Simulation summary

ZrHgS2(11-20) (R-3m, No. 166), 3.6 Å film; HSE; computed minimum direct energy gap: 1.731 eV
InRhBr6 (C2, No. 5), nanosheet, 1 layer; r²SCAN+rVV10; computed minimum direct energy gap: 2.221 eV
SrSnF6 (Fm-3m, No. 225); HSE; computed minimum direct energy gap: 8.103 eV
MgAg2TiSe4 (I-4), (100) surface, 14.8 Å film; HSE; computed minimum direct energy gap: 1.660 eV
TiWO5 (Cm), (010) surface, 3.8 Å film; HISS; computed minimum direct energy gap: 5.114 eV
KLi2AsBr6 (R-3), (11-20) surface, 6.7 Å film; HSEsol; computed minimum direct energy gap: 3.782 eV
ordered Sn0.25Ge0.75(1 1 0) (I-42d, No. 122), 10.4 Å film, hydrogen-capped; HSE; computed minimum direct energy gap: 1.481 eV
Cu2SiSe3(1 0 0) (Cmc2_1, No. 36), 17.2 Å film; r²SCAN; computed minimum direct energy gap: 1.245 eV
Cd2ZnSe3(1 1 0) (Cmc2_1, No. 36), 4.1 Å film; PBEsol+D3; computed minimum direct energy gap: 2.541 eV; vs experiment: bulk Cd2ZnSe3 (alloy, P63mc): band gap = 1.99 eV (295 K, photoluminescence)
Cs2N3Br (P4/mbm, No. 127); HSE; computed minimum direct energy gap: 5.163 eV
16H polytype of cadmium iodide (P6_3mc, No. 186), nanosheet, 2 layers; HSE12s; computed minimum direct energy gap: 3.618 eV; vs experiment: CdI2 (4-layer polytype, P-3m1): smallest direct gap = 3.6 eV (film, 150 nm, 295 K, optical absorption)
LaPTe, (010)-oriented film, about 8 Å thick (on the ordered crystal's own axes); HSE; computed minimum direct energy gap: 0.405 eV
MgBeSe2 (I-42d, No. 122); DFT-LDA; computed minimum direct energy gap: 2.639 eV
PdTl2Br2Cl4 (I4/mmm, No. 139); HSE; computed minimum direct energy gap: 1.873 eV
YTlSSe(11-20) (P6_3mc, No. 186), 8.0 Å film; TM; computed minimum direct energy gap: 2.095 eV
InAl4N2P3(11-20) (R3m, No. 160), 7.3 Å film; HSE; computed minimum direct energy gap: 1.929 eV
K2NaNbO4 (I-4), (100) surface, 5.7 Å film; HSE; computed minimum direct energy gap: 4.985 eV
RaZnPF (P4/nmm, No. 129); HSE; computed minimum direct energy gap: 1.110 eV
Ca4ZnO5(1 0 0) (I4, No. 79), 11.0 Å film; MS1; computed minimum direct energy gap: 2.841 eV
Cs2PdI2Cl4(1 0 0) (I4/mmm, No. 139), 12.1 Å film; HISS; computed minimum direct energy gap: 2.410 eV
Pb3SnO6(11-20) (R-3, No. 148), 11.9 Å film; HSE; computed minimum direct energy gap: 1.933 eV
YTeBr (Pmmn, No. 59); r²SCAN+rVV10; computed minimum direct energy gap: 1.779 eV
FeAsSe (P2_1/c, No. 14); DFT-LDA; computed minimum direct energy gap: 0.601 eV; vs experiment: band gap = 0.6 eV (arsenopyrite type, ceramic, thermal gap, from data at 600-900 K, resistivity versus temperature)
Ga5PAs2Sb2 (Cm), (010) surface, 8.2 Å film; GGA-PBEsol; computed minimum direct energy gap: 0.828 eV
SiGe (C2), (100) surface, 12.3 Å film, hydrogen-capped; HSE; computed minimum direct energy gap: 2.063 eV
ZrS3 (P21/m); HISS; computed minimum direct energy gap: 2.440 eV; vs experiment: smallest direct gap = 2.57 eV (ZrSe3 type, single crystal, E perpendicular to b, optical absorption)
Mg2Zn3Se4Te(11-20) (R3m, No. 160), 4.1 Å film; HSE; computed minimum direct energy gap: 3.419 eV
In3GaPSb3(11-20) (R3m, No. 160), 11.1 Å film; HSE; computed minimum direct energy gap: 1.169 eV
PtSSe (Cm, No. 8), nanosheet, 1 layer; r²SCAN+D3(BJ); computed minimum direct energy gap: 1.709 eV
ZnBi2O6(11-20) (P-31m, No. 162), 10.9 Å film; HSE; computed minimum direct energy gap: 2.058 eV; vs experiment: ZnBi2O6 (P42/mnm): band gap = 1.8 eV (approximate, n-type conductor)
YCuOSe(1 0 0) (P4/nmm, No. 129), 9.6 Å film; HSE; computed minimum direct energy gap: 1.666 eV; vs experiment: bulk YCuOSe (P4/nmm): optical gap = 2.58 eV (polycrystal, bulk sample)
alumina(1 1 0) (C2/c, No. 15), 9.3 Å film; HSE; computed minimum direct energy gap: 5.524 eV; vs experiment: bulk Al2O3 (α, corundum, R-3c): band gap = 8.75 eV